Computed values

In3TeSeS (space group Cm) by PBE+D3(BJ) => lattice constant a 20.45 Å, lattice constant b 4.080 Å, lattice constant c 9.865 Å
Mo2SSeTe2 (space group P3m1), Bi_Te (site 1 of 2), site fraction 1/8 by LDA (remark: doubtful: it includes the strain energy of another functional's geometry) => substitution energy 0.99 eV
rock salt lithium bromide by GGA-PBEsol => volume 19.8 Å³/atom; vs experimental value: volume = 20.81 Å³/atom (diffraction)
rock salt lanthanum monophosphide, (001) surface plane, 12.0 Å thick layer by GGA-PBEsol (remark: doubtful) => density of states within about 0.2 eV of the Fermi level 0.056 states/eV per atom
M-type lutetium orthotantalate, W$_{Ta}$, 1-in-4 replacement by vdW-DF-cx => computed widest gap near the Fermi level 2.960 eV, computed gap between filled and empty levels 0.086 eV
3C-metallic silver, Mg$_{Ag}$, 1-in-27 replacement by GGA-PBE (remark: doubtful) => density of states within about 0.4 eV of the Fermi level 0.305 states/eV per atom
MoS$_{4}$Sn (space group P$\bar{6}$m2), Hf$_{Sn}$, 1-in-4 doping, with -2% equibiaxial strain parallel to (0001) by PBE+D3(BJ) => lattice constant a 3.300 Å, lattice constant c 12.04 Å, mean distance from the doped site to its 6 nearest neighbours 2.505 Å, change in volume per atom 0.628 %
KCoNiIn9 (space group P-6m2) by LDA => density of states within about 0.4 eV of the Fermi level 0.316 states/eV per atom, energy of mixing from KCo2In9 and KNi2In9 in the P6/mmm structure 0.247 meV/atom
CoCO3 (space group R-3c), neutral C vacancy, 40-atom cell, from the pure elements by GGA-PBE (remark: doubtful) => defect formation energy 3.85 eV
La$_{2}$O$_{9}$Si$_{3}$ (space group P6$_{3}$/m), Ga$_{Si}$, 1-in-6 replacement by LDA => substitution energy 5.51 eV
In2TeSe (space group R3m) by PBE+D3(BJ) => computed gap between filled and empty levels 0.089 eV
C$_{5}$Ge$_{3}$Si$_{7}$Sn (space group Cm) by r²SCAN => density of states within about 0.4 eV of the Fermi level 0.111 states/eV per atom, shear modulus (Hill average) 78.86 GPa, Young's modulus (Hill average) 196.1 GPa, highest zone-centre vibration of the computed cell 703.1 cm⁻¹, Poisson's ratio (Hill average) 0.243, longitudinal speed of sound in a polycrystal 7.409 km/s
cubic trilithium antimonide, (110) surface plane, 4.6 Å thick layer by optB88-vdW => ionization energy 3.66 eV; vs experimental value: Li3Sb (α, Na3As type, P63/mmc): ionisation energy = 3.9 eV (photoemissive threshold)
Ni3Cu2 (space group I4/mmm), (110) surface, 7.0 Å film by GGA-PBEsol => density of states within about 0.2 eV of the Fermi level 1.406 states/eV per atom, spin polarisation near the Fermi level -64.23 %, largest spin moment on one atom 0.640 μB
MnS$_{2}$Zn, film, in (110) orientation,, film thickness ~7 Å, {100}-oriented with respect to the parent cubic axes, Mg in place of the outermost Mn by GGA-PBE => net moment 0.40 μB/atom
WGe2 (space group I4/mmm), (100) surface, 14.9 Å film by GGA-PBE (remark: doubtful: it includes the strain energy of another functional's geometry) => surface energy 1.88 J/m2
GeNi$_{2}$Si (space group Pmc2$_{1}$), (010) surface plane, 17.2 Å thick layer by r²SCAN+rVV10 => work function 4.46 eV
AsGa$_{2}$Sb, film, in (11$\bar{2}$0) orientation,, film thickness ~8 Å, {110}-oriented with respect to the parent cubic axes, N in place of the outermost As by GGA-PBEsol => mean distance to the nearest neighbour 2.229 Å, height between the outermost atoms 6.804 Å, distance from a replaced site to the nearest atom of the rest of the film 1.909 Å
CoPtSi$_{4}$ (space group R$\bar{3}$m) by GGA-PBEsol => lattice constant a 3.866 Å, lattice constant c 19.58 Å, density 7.201 g/cm³, mean distance to the nearest neighbour 2.317 Å, shortest distance between two atoms 2.257 Å
TiPtSi (space group I-4m2), neutral Si vacancy, under -0.8% of biaxial strain in the (001) plane (on the ordered crystal's own axes), 24-atom cell, from the pure elements by LDA (remark: doubtful: it includes the strain energy of another functional's geometry) => defect formation energy 4.28 eV
NiRu (space group P4/mmm), (110) surface plane, 10.9 Å thick layer by r²SCAN+rVV10 => work function 4.97 eV
AsMoP$_{3}$W (space group Cm), neutral Va$_{Mo}$, periodic cell with 36 atoms by r²SCAN => density of states within about 0.4 eV of the Fermi level 0.222 states/eV per atom
CoNiSi$_{2}$ (space group Pmc2$_{1}$), (010) surface plane, 5.7 Å thick layer by r²SCAN => work function 4.31 eV
Gd$_{3}$InN (space group Pm$\bar{3}$m) by PW91 => net moment 4.33 μB/atom